DFT results

1. cesium aluminum telluride (CsAlTe2) (Ama2, #40): DFT-HSE06 unit cell dimension a 6.696 Å, unit-cell edge length b 14.08 Å, c-axis length 8.147 Å, D_calc 3.590 g/cm^3, mean nearest-neighbour distance 2.933 Å
2. magnesium platinum silicide (MgPtSi) (Pnma, #62): DFT-r2SCAN unit cell dimension a 6.519 Å, unit-cell edge length b 4.066 Å, c-axis length 7.224 Å, D_calc 8.584 g/cm^3, mean nearest-neighbour distance 2.536 Å [experiment: a = 6.532, b = 4.101, c = 7.175 Å (orthorhombic TiNiSi-type, 300 K, Pnma setting, powder XRD, on the paper's own axes)]
3. rubidium vanadium bromide (RbVBr3) (P63/mmc, #194), -0.75% [1-100] uniaxial strain: DFT-r2SCAN unit cell dimension a 7.417 Å, c-axis length 6.457 Å, D_calc 4.041 g/cm^3, mean nearest-neighbour distance 2.855 Å, minimum first-shell coordination distance d_min of V 2.642 Å, maximum distance from V to its first-shell neighbors 2.644 Å [experiment: unstrained RbVBr3 (P63/mmc): a = 7.408, c = 6.28 Å (diffraction)]
4. intermetallic Ti4RuAu (P4/mmm, #123): DFT-r2SCAN unit cell dimension a 3.043 Å, c-axis length 10.44 Å, D_calc 8.408 g/cm^3, mean nearest-neighbour distance 2.735 Å, minimum first-shell coordination distance d_min of Ru 2.644 Å, maximum distance from Ru to its first-shell neighbors 2.644 Å
5. calcium niobium sulfide (CaNb2S6) (C2/m, #12), -3% [100] uniaxial strain: DFT-HSE06 unit cell dimension a 11.57 Å, unit-cell edge length b 4.638 Å, c-axis length 8.834 Å, D_calc 3.200 g/cm^3, mean nearest-neighbour distance 2.351 Å, minimum first-shell coordination distance d_min of Nb 2.242 Å
6. barium calcium zinc sulfide (BaCaZnS3) (Cmcm, #63): DFT-r2SCAN unit cell dimension a 4.082 Å, unit-cell edge length b 13.66 Å, c-axis length 10.62 Å, D_calc 3.803 g/cm^3, mean nearest-neighbour distance 2.564 Å
7. C6H8N8S8 (C2/m, #12), at 3 GPa: rVV10 unit cell dimension a 14.78 Å, unit-cell edge length b 10.64 Å, c-axis length 4.760 Å, D_calc 2.056 g/cm^3, mean nearest-neighbour distance 1.357 Å
8. C6HBr2N3O6 (C2, #5), at 4.5 GPa: r2SCAN+D3(BJ) unit cell dimension a 9.757 Å, unit-cell edge length b 7.685 Å, c-axis length 5.797 Å, D_calc 2.930 g/cm^3, mean nearest-neighbour distance 1.319 Å, minimum first-shell coordination distance d_min of C 1.075 Å [experiment: C6HBr2N3O6 (C2): a = 10.404, b = 8.095, c = 6.319 Å (296.2 K, X-ray diffraction, on the paper's own axes)]
9. C4Cl3CoO4Ge (R3, #146): HSE06+D3 unit cell dimension a 10.06 Å, c-axis length 9.075 Å, D_calc 2.193 g/cm^3, mean nearest-neighbour distance 1.501 Å
10. indium gallium phosphide (In5GaP6) (P3m1, #156): DFT-r2SCAN unit cell dimension a 4.113 Å, c-axis length 20.33 Å, D_calc 4.626 g/cm^3, mean nearest-neighbour distance 2.504 Å
11. MgLuCu2 (Fm-3m): DFT-r2SCAN unit cell dimension a 6.501 Å, D_calc 7.889 g/cm^3, mean nearest-neighbour distance 2.815 Å, shortest interatomic distance involving Cu 2.815 Å
12. SeO3 (P-421c), at 2 GPa: r2SCAN+D3(BJ) unit cell dimension a 9.419 Å, c-axis length 4.833 Å, D_calc 3.934 g/cm^3, mean nearest-neighbour distance 1.639 Å, minimum first-shell coordination distance d_min of Se 1.587 Å, maximum distance from Se to its first-shell neighbors 1.593 Å [experiment: SeO3 (P-421c) at ambient pressure: a = 9.636, c = 5.28 Å (diffraction), density 3.44 g/cm³]
13. molybdenum thallium fluoride (MoTlF6) (R-3, #148): DFT-PBEsol unit cell dimension a 6.141 Å, D_calc 3.842 g/cm^3, mean nearest-neighbour distance 1.999 Å [experiment: a = 7.631 Å (powder XRD)]
14. CaBiSe2Br (C2/m, #12), (001) biaxial strain, ε = +0.75%: DFT-r2SCAN unit cell dimension a 14.05 Å, unit-cell edge length b 4.208 Å, c-axis length 10.52 Å, D_calc 5.205 g/cm^3, mean nearest-neighbour distance 2.811 Å, minimum first-shell coordination distance d_min of Se 2.717 Å
15. Au6Al (R-3): DFT-r2SCAN unit cell dimension a 11.80 Å, c-axis length 3.035 Å, D_calc 16.46 g/cm^3, mean nearest-neighbour distance 2.602 Å, minimum first-shell coordination distance d_min of Au 2.602 Å, maximum distance from Au to its first-shell neighbors 3.035 Å
16. Mg2Mn2S3Se (Cm), +3% uniaxial strain along [001]: DFT-HSE06 unit cell dimension a 6.877 Å, unit-cell edge length b 4.034 Å, c-axis length 13.85 Å, D_calc 2.941 g/cm^3, mean nearest-neighbour distance 2.466 Å, minimum first-shell coordination distance d_min of Mn 2.452 Å
17. lanthanum platinum palladium boride (La2Pt2Pd4B) (I4/mmm, #139), (001) biaxial strain, ε = +1%: DFT-r2SCAN unit cell dimension a 6.129 Å, c-axis length 8.476 Å, D_calc 11.52 g/cm^3, mean nearest-neighbour distance 2.380 Å, minimum first-shell coordination distance d_min of La 3.033 Å, maximum distance from La to its first-shell neighbors 3.065 Å
18. C9H8BrNO2 (P-1, #2): HSE06+D3 unit cell dimension a 6.828 Å, unit-cell edge length b 7.257 Å, c-axis length 9.705 Å, D_calc 1.802 g/cm^3, mean nearest-neighbour distance 1.184 Å, minimum first-shell coordination distance d_min of H 1.078 Å [experiment: a = 6.979, b = 7.412, c = 9.766 Å (single crystal, 296 K, single-crystal X-ray diffraction, on the paper's own axes)]
19. KAgHgS2 (C2/m): DFT-HSE06 unit cell dimension a 15.83 Å, unit-cell edge length b 4.183 Å, c-axis length 8.881 Å, D_calc 4.876 g/cm^3, mean nearest-neighbour distance 2.618 Å, conventional unit-cell parameter β 107.5 degrees
20. Fe2CoPt2Ni3 (Pmmm): DFT-r2SCAN unit cell dimension a 3.644 Å, unit-cell edge length b 3.696 Å, c-axis length 7.300 Å, D_calc 12.45 g/cm^3, mean nearest-neighbour distance 2.575 Å, minimum first-shell coordination distance d_min of Co 2.572 Å
21. In3Al2P3Sb2 (Imm2), -1% uniaxial strain along [100]: DFT-r2SCAN unit cell dimension a 4.201 Å, unit-cell edge length b 4.244 Å, c-axis length 30.06 Å, D_calc 4.554 g/cm^3, mean nearest-neighbour distance 2.547 Å, minimum first-shell coordination distance d_min of Al 2.427 Å
22. titanium vanadium platinum sulfide (TiVPtS6) (Cm, #8), (010) biaxial strain, ε = -2%: r2SCAN+D3(BJ) unit cell dimension a 12.59 Å, unit-cell edge length b 3.417 Å, c-axis length 7.871 Å, D_calc 4.984 g/cm^3, mean nearest-neighbour distance 2.336 Å, minimum first-shell coordination distance d_min of Ti 2.337 Å
23. intermetallic Sr3Rh7Cu2 (R-3m, #166), at 2.5 GPa: DFT-r2SCAN unit cell dimension a 5.343 Å, c-axis length 25.38 Å, D_calc 8.816 g/cm^3, mean nearest-neighbour distance 2.694 Å, minimum first-shell coordination distance d_min of Rh 2.548 Å, maximum distance from Rh to its first-shell neighbors 2.692 Å
24. intermetallic ScTiZr6 (P-6m2, #187): DFT-r2SCAN unit cell dimension a 6.437 Å, c-axis length 5.069 Å, D_calc 5.845 g/cm^3, mean nearest-neighbour distance 3.129 Å